orthorhombic Y2SiGe (space group #38); HSE06; calculated bandgap energy: 0.0 eV
monoclinic C8H18N2Te4 (space group #12), +1.5% biaxial strain parallel to (100), zero out-of-plane strain; LDA; calculated bandgap energy: 0.8 eV
monoclinic Mg-Al compound MgAl (space group #12); MS0; calculated bandgap energy: 0.0 eV [experiment: MgAl (phase not stated): band gap 0 eV (metallic, no gap)]
tetragonal Ba-In-Al compound Ba2In5Al3 (space group #115), under 2 GPa pressure; LDA; calculated bandgap energy: 0.0 eV
Fe3CoSi4 (space group R3), +3.6% biaxial strain in the (0001) plane, other dimensions held; OFR2; calculated bandgap energy: 0.0 eV
Hf5Ti3Ta6 (space group Pm), on the lattice of Hf5Ti3Mo6; r²SCAN; calculated bandgap energy: 0.0 eV
tetragonal Cu2CdO4 (copper cadmium oxide) (space group #88), +3% biaxial strain parallel to (001), zero out-of-plane strain; mTASK; calculated bandgap energy: 0.7 eV
orthorhombic Ni-Cu-Sn compound Ni2CuSn (space group #59); MS1; calculated bandgap energy: 0.0 eV
trigonal Pb2NbS5Se (space group #156), lattice fixed to that of NbSn2S5Se; HSE06; calculated bandgap energy: 0.0 eV
orthorhombic Au2AlGaSe4 (gold aluminum gallium selenide) (space group #23), lattice fixed to that of Au2AlGaS4; HSE06+D3(BJ); calculated bandgap energy: 1.1 eV
brownmillerite In2Ba2O5; TASK; calculated bandgap energy: 2.3 eV [experiment: optical gap 2.94 eV (at an unstated temperature, by diffuse reflectance spectroscopy, on a polycrystal)]
CdSn4S2Te3 (space group I4/mmm), on the lattice of PbSn4S2Te3; r²SCAN; calculated bandgap energy: 0.0 eV
Ni3Mo2Al (space group P4/mmm); LDA; calculated bandgap energy: 0.0 eV
monoclinic ReCu4Te3Se (space group #8), lattice fixed to that of Cu4MnTe3Se; HSE06; calculated bandgap energy: 0.0 eV
hexagonal Sr-Mg-Ga compound SrMgGa4 (space group #187); PBEsol; calculated bandgap energy: 0.0 eV
Mg2CdZnS4 (space group P3m1), P3m1 order with 20% unlike pairs; HSE06; calculated bandgap energy: 3.0 eV
GdAgOSe (space group P4/nmm); PBEsol; calculated bandgap energy: 1.0 eV
monoclinic BClBrI (space group #11); MGGAC; calculated bandgap energy: 4.4 eV
monoclinic VNa2S2F (space group #12), +3.38% [010]/[100] shear strain; HISS (remark: doubtful); calculated bandgap energy: 2.4 eV
cubic RbVBr6 (rubidium vanadium bromide) (space group #216), uniaxially strained by +3% along [001]; HSE06; calculated bandgap energy: 1.3 eV
L12 Ni3Si, under biaxial strain of -1% in the (110) plane; MS2; calculated bandgap energy: 0.0 eV [experiment: unstrained Ni3Si (Pm-3m): band gap 0 eV (metallic, no gap)]
orthorhombic Ta-Pt-Pb compound TaPt6Pb (space group #38), under biaxial strain of +0.5% in the (100) plane; PBEsol; calculated bandgap energy: 0.0 eV
Ba5YN6 (space group C2/m); r²SCAN; calculated bandgap energy: 0.0 eV
triclinic C8H5ClN4 (space group #2), under 3 GPa pressure; HSE06+D3(BJ); calculated bandgap energy: 3.5 eV